We ran DFT (PBEsol) on CdAsP [R3m, no. 160] and found that its single-crystal elastic constant C44 is 8.22 GPa, its νH is 0.395, its polycrystalline longitudinal sound velocity is 3.278 km/s, its polycrystalline shear wave velocity is 1.364 km/s and its Debye temperature ΘD from the average sound velocity is 169.1 K.

When CrNi5 [Cmmm, no. 65] is calculated with DFT-LDA, the theoretical band gap Eg is 0.00 eV.

When ScHf2In3 [Cmmm] is calculated with r2SCAN meta-GGA, the volume is 21.6 Å3/atom.

When TiFeCoSi [P4_222, no. 93] is calculated with r2SCAN meta-GGA (remark: doubtful: it includes the strain energy of another functional's geometry), the enthalpy of formation is -0.41 eV/atom.

We ran r2SCAN meta-GGA on Ga3N2As [R32, no. 155] and found that its conduction-band effective mass is 0.23 m_e.

We ran r2SCAN meta-GGA on Sc2Zr3Co2 [C2/m, no. 12] and found that its minimum first-shell coordination distance d_min of Zr is 2.526 Å and its longest Zr bond length in the first coordination shell is 2.782 Å.

We ran r2SCAN meta-GGA on V3Mn4Si [Pmmm, no. 47] (remark: doubtful) and found that its cell length a is 3.091 Å, its b-axis lattice constant is 4.145 Å, its c lattice constant is 8.328 Å, its theoretical density is 6.235 g/cm³ and its mean nearest-neighbour distance is 2.561 Å.

We ran HSE06 hybrid DFT on Ti4Mo3 [Cm, no. 8] (at 15 GPa) and found that its volume is 14.9 Å3/atom.

We ran MACE-MPA-0 (machine-learned potential) on Zr2CuAu3 [P4mm, no. 99] and found that its bulk modulus B is 139 GPa.

When LiAgAlInS4 [I-4, no. 82] (under +2.25% shear between [001] and [100]) is calculated with HSE06 hybrid DFT (remark: doubtful), the hole eff. mass (directional harmonic avg.) is 1.489 m_e.

When SrZrO3 [R-3c, no. 167] is calculated with DFT (PBEsol), the volume is 13.8 Å3/atom. Experimentally, SrZrO3 (Pnma) has a volume of 13.79 Å³/atom (diffraction).

When Au2ZnO4 [I41/a] is calculated with DFT (PBEsol), the enthalpy of formation is -0.42 eV/atom.

We ran SevenNet-l3i5 (machine-learned potential) on BaScCuSe3 [Cmcm] (-3% uniaxial strain along [100]) and found that its volume is 24.2 Å3/atom.

We ran DFT-LDA on TiNi2Sb [Fm-3m, no. 225] (lattice fixed to that of ZrNi2Sb) and found that its total magnetic moment per atom is 0.00 μ_B/atom.

When MgCuO2 [I4mm, no. 107] is calculated with RPA@r²SCAN (remark: doubtful: it includes the strain energy of another functional's geometry), the enthalpy of formation is -1.55 eV/atom.

When UCu2 [Cmcm] is calculated with SevenNet-0 (machine-learned potential), the enthalpy of formation is 0.19 eV/atom.